DFT results

When unstrained TaC (Fm-3m) is measured, the plasma energy is 7.9 eV (fit to optical phase data). According to PBE, TaC (tantalum carbide) [P-62m, #189] (in the TaN lattice) has a near-Fermi-level density of states (DOS, window half-width ≈ 0.2 eV) of 0.667 states/eV per atom, a free-carrier plasma energy averaged over all directions of 3.269 eV, an ωp (basal plane) of 3.270 eV, an intraband plasma frequency ωp (E ∥ c) of 3.266 eV, a bulk resistivity × MFP, directional mean of 10.71 10⁻¹⁶ Ω m² and a ρλ perpendicular to the c-axis of 11.46 10⁻¹⁶ Ω m².
At the r²SCAN level, fluorite-type PtAl2 [Fm-3m, #225] shows a near-Fermi-level density of states (DOS, window half-width ≈ 0.2 eV) of 0.376 states/eV per atom, a Fermi-surface average of vF of 10.41 10⁵ m/s, a shear modulus (VRH average) of 44.61 GPa, an E_Hill of 121.2 GPa, a C11 of 192.8 GPa and a C12 of 118.3 GPa.
At the PBE+D3(BJ) level, MoReSe4 (molybdenum rhenium selenide) [P-6m2, #187] shows a near-Fermi-level density of states (DOS, window half-width ≈ 0.2 eV) of 0.549 states/eV per atom.
At the PBE+D3(BJ) level, GaAlNSb [R3m] (remark: doubtful: the k-mesh, or the interpolation on it, may be too coarse) shows a near-Fermi-level density of states (DOS, window half-width ≈ 0.2 eV) of 0.227 states/eV per atom and a Fermi-surface average of vF of 9.673 10⁵ m/s.
According to optB88-vdW, AuAsPF [P3m1, #156] (in the AuSbPF lattice) has a near-Fermi-level density of states (DOS, window half-width ≈ 0.2 eV) of 0.654 states/eV per atom and a Fermi-surface average of vF of 3.324 10⁵ m/s.
According to LDA, YTaPt2 intermetallic [Amm2, #38] has a near-Fermi-level density of states (DOS, window half-width ≈ 0.2 eV) of 0.596 states/eV per atom and a Fermi-surface average of vF of 3.493 10⁵ m/s.
According to PBEsol, zinc-blende InBi ((110) plane strained biaxially by +2%) (remark: doubtful) has a near-Fermi-level density of states (DOS, window half-width ≈ 0.2 eV) of 0.105 states/eV per atom and a total energy per atom referenced to zero strain of 4.423 meV/atom.
At the PBEsol level, CoNiGeSi [Pmm2] (+2.4% uniaxial strain along [001]) shows a near-Fermi-level density of states (DOS, window half-width ≈ 0.2 eV) of 0.517 states/eV per atom, a Fermi-surface average of vF of 3.152 10⁵ m/s, a total energy per atom referenced to zero strain of 5.800 meV/atom and a longitudinal stress in uniaxial tension (+) or compression (−) of 6.128 GPa.
At the LDA level, TiPtCo2Si4 (titanium platinum cobalt silicide) [Pm, #6] (10 GPa) shows a near-Fermi-level density of states (DOS, window half-width ≈ 0.2 eV) of 0.494 states/eV per atom.
At the AM05 level, Ta2Nb3P5 (tantalum niobium phosphide) [R-3m, #166] shows a near-Fermi-level density of states (DOS, window half-width ≈ 0.2 eV) of 0.683 states/eV per atom.
According to PW91, Pt2PdNiSi4 [Pm] has a near-Fermi-level density of states (DOS, window half-width ≈ 0.2 eV) of 0.298 states/eV per atom.
At the SCAN level, NbSiC2 [P3m1, #156] shows a near-Fermi-level density of states (DOS, window half-width ≈ 0.2 eV) of 0.204 states/eV per atom.